Computed values

Q: What does DFT-r2SCAN give for a Pd-on-Pt substitution in L12 Pt$_{3}$Ag (sublattice concentration 1/24)?
A: The cell parameter a is 3.967 Å, the doped-site bond distance d$_{avg}$, averaged over the 12 nearest neighbours is 2.805 Å and the per-atom volume change ΔV/V$_{0}$ is -0.061 %.

Task: estimate the r2SCAN+D3(BJ) result for a Hf-on-Sb substitution in Sb$_{2}$Se$_{2}$Te (R$\bar{3}$m, rhombohedral) (sublattice concentration 1/14).
Answer: cell parameter a 4.134 Å, lattice parameter c 29.40 Å, doped-site bond distance d$_{avg}$, averaged over the 6 nearest neighbours 2.800 Å and per-atom volume change ΔV/V$_{0}$ -0.121 %

Q: What does DFT-r2SCAN give for a Ni-on-Zn substitution in SrCa$_{2}$Zn$_{2}$ (I4/mmm, tetragonal) (Ni doping level: 10%)?
A: The cell parameter a is 4.926 Å, the lattice parameter c is 12.81 Å, the mean dopant–nearest-neighbour distance is 2.405 Å and the per-atom volume change ΔV/V$_{0}$ is -1.883 %.

Q: What does DFT-r2SCAN give for a Se-on-P substitution (next to 6 Rh and 3 Ti) in TiRhP (P31m, trigonal) (sublattice concentration 1/9)?
A: The cell parameter a is 6.284 Å, the lattice parameter c is 3.671 Å, the doped-site bond distance d$_{avg}$, averaged over the 9 nearest neighbours is 2.560 Å and the per-atom volume change ΔV/V$_{0}$ is 1.551 %.

Q: What does DFT-r2SCAN give for ordered Ga$_{0.5}$Al$_{0.5}$As$_{0.25}$Sb$_{0.75}$ (Cm, monoclinic)?
A: The cell parameter a is 7.383 Å, the lattice parameter b is 4.266 Å, the lattice parameter c is 14.08 Å, the mass density is 4.745 g/cc, the average nearest-neighbor distance is 2.588 Å and the average distance between As and its 4 nearest neighbours is 2.547 Å.

Task: estimate the DFT-r2SCAN result for an Au-on-Pd substitution (12-fold site) in PdNi$_{2}$Ge$_{2}$ (P1, triclinic) (sublattice concentration 1/6).
Answer: cell parameter a 3.685 Å, lattice parameter b 5.292 Å, lattice parameter c 6.950 Å, doped-site bond distance d$_{avg}$, averaged over the 12 nearest neighbours 2.779 Å and per-atom volume change ΔV/V$_{0}$ 0.887 %

Task: estimate the DFT-r2SCAN result for Lu substituting for Nb in δ′-NbN (P63/mmc) (1 in 18).
Answer: cell parameter a 2.988 Å, lattice parameter c 5.563 Å, doped-site bond distance d$_{avg}$, averaged over the 6 nearest neighbours 2.284 Å and per-atom volume change ΔV/V$_{0}$ 0.934 %

Q: What does DFT-r2SCAN give for a Rh-on-Ti substitution in C54-TiSi$_{2}$ (Rh doping level: 25%)?
A: The cell parameter a is 4.652 Å, the lattice parameter b is 8.343 Å, the lattice parameter c is 8.505 Å, the doped-site bond distance d$_{avg}$, averaged over the 10 nearest neighbours is 2.702 Å and the per-atom volume change ΔV/V$_{0}$ is -1.512 %.

Task: estimate the DFT-r2SCAN result for B5N3P2 (Imm2).
Answer: cell parameter a 2.836 Å, lattice parameter b 14.33 Å and lattice parameter c 3.949 Å

Task: estimate the DFT-HSE06 result for a Se-on-S substitution in monazite-type CaSO$_{4}$ (sublattice concentration 1/4).
Answer: cell parameter a 6.485 Å, lattice parameter b 6.985 Å, lattice parameter c 8.178 Å, doped-site bond distance d$_{avg}$, averaged over the 4 nearest neighbours 1.632 Å and per-atom volume change ΔV/V$_{0}$ 2.675 %

Q: What does DFT-PBEsol give for an Au-on-Pd substitution (site 1 of 2) in TiAl3-type VPd$_{3}$ (sublattice concentration 1/24) (remark: doubtful)?
A: The cell parameter a is 3.821 Å, the lattice parameter c is 7.735 Å, the doped-site bond distance d$_{avg}$, averaged over the 12 nearest neighbours is 2.736 Å and the per-atom volume change ΔV/V$_{0}$ is 0.738 %.

Task: estimate the DFT-r2SCAN result for SC16 GaAs (Pa-3).
Answer: cell parameter a 6.963 Å

Task: estimate the DFT-r2SCAN result for Au substituting for Pd in VPd12 (Im-3) (1 in 24).
Answer: cell parameter a 7.354 Å, doped-site bond distance d$_{avg}$, averaged over the 11 nearest neighbours 2.770 Å and per-atom volume change ΔV/V$_{0}$ 0.678 %

Q: What does DFT-r2SCAN give for ScCrO$_{4}$ (Cmcm, orthorhombic)?
A: The cell parameter a is 5.619 Å, the lattice parameter b is 8.403 Å and the lattice parameter c is 6.568 Å.

Q: What does DFT-r2SCAN give for YPo (Fm$\bar{3}$m, cubic)?
A: The cell parameter a is 6.336 Å, the mass density is 7.779 g/cc, the average nearest-neighbor distance is 3.168 Å and the minimum nearest-neighbour distance is 3.168 Å.
When it is measured, a = 6.251 Å (X-ray diffraction).

Task: estimate the DFT-r2SCAN result for a Cl-on-S substitution (3-fold site) in Mo$_{6}$TlS$_{8}$ (R$\bar{3}$, rhombohedral) (sublattice concentration 1/16).
Answer: cell parameter a 9.348 Å, lattice parameter c 11.72 Å, doped-site bond distance d$_{avg}$, averaged over the 3 nearest neighbours 2.464 Å and per-atom volume change ΔV/V$_{0}$ 0.841 %